DFT results

SevenNet-0 (machine-learned potential) run on UAs2 (Pnma), +1.2% biaxial strain in the (100) plane finished: volume = 21.5 Å³/atom; vs measured: unstrained UAs2 (P4/nmm): volume = 21.15 Å³/atom (diffraction)